DFT results

monoclinic Nb1 Ni3 Pt6 Sc2 (C2/m) by r2SCAN+rVV10 -> enthalpy of formation -0.8 eV per atom
ZrAlGa2 (P4/mmm) by DFT-PBEsol (remark: without LO-TO splitting) -> highest Γ-point phonon frequency 294 cm^-1
rhombohedral I6 In2 K1 La1 (R3) by PBEsol+D3(BJ) -> directionally averaged hole effective mass (harmonic mean) 0.889 m_e
tetragonal Au6 Mg1 Pd1 (I4/mmm) by DFT-PBEsol -> V/N 17 Å³ per atom
WPt3In2 (P4/mmm) by SCAN+rVV10 -> enthalpy of formation -0.3 eV per atom
hexagonal Mo1 Te2 (P-6m2), (0001) plane strained biaxially by +1% by rev-vdW-DF2 -> V/N 29 Å³ per atom [experiment: unstrained Mo1 Te2 (P63/mmc): volume = 24.96 Å³/atom (diffraction)]
cubic Ba2 Fe1 La1 O6 (Fm-3m) by PBEsol+U (remark: not the ground state) -> net magnetic moment μ 0.3 μ_B/atom
rhombohedral Ni1 O2 Pd1 (R-3m), (0001) plane strained biaxially by -0.5% by DFT-PBEsol (remark: without LO-TO splitting) -> highest Γ-point phonon frequency 624 cm^-1
monoclinic Br2 I2 Pt1 (P2/m) by DFT (LDA) -> V/N 27 Å³ per atom
HfSSe (P3m1), -4.5% biaxial strain in the (0001) plane by r2SCAN+D3(BJ) -> strain energy Es 55.03 meV atom⁻¹, direction-averaged in-plane stress σip (positive for tension) -8.836 GPa
tetragonal ordered MgSe₀.₄Te₀.₆ (I-4m2) by r2SCAN+D4 -> minimum optical phonon frequency ω_min at the Γ point (imaginary modes negative) 42.04 cm^-1, average high-frequency dielectric constant 4.744, long-wavelength index of refraction (isotropic average) 2.178, birefringence (ne − no) 0.003
Mg2CdZnTe4 (P-4m2), +3% biaxial strain in the (110) plane, other dimensions held by DFT-r2SCAN -> static k value 10
tetragonal Li1 N1 S1 Sr2 (P4/mmm) by DFT (LDA) -> enthalpy of formation -1.5 eV per atom
trigonal Cs2 S3 Te1 Y2 (P3m1), (0001) plane strained biaxially by -4.5% by LDA (VWN) -> computed minimum direct band gap 0.809 eV
orthorhombic Be2 Hg2 S1 Te3 (Pmm2), (001) plane strained biaxially by -3% by r2SCAN0 -> computed bandgap 1.8 eV
hexagonal Co6 Ga1 Sn4 Zn1 (P6/mmm) by GAM (remark: doubtful) -> V/N 17 Å³ per atom